How well do first-principles methods describe C8H12N8O5 (P-1)?

Volume: calculated: r2SCAN+rVV10 8.52 Å³/atom | measured: 9.04 Å³/atom (298 K, diffraction); 9.00 Å³/atom (265 K, diffraction); 8.94 Å³/atom (200 K, diffraction)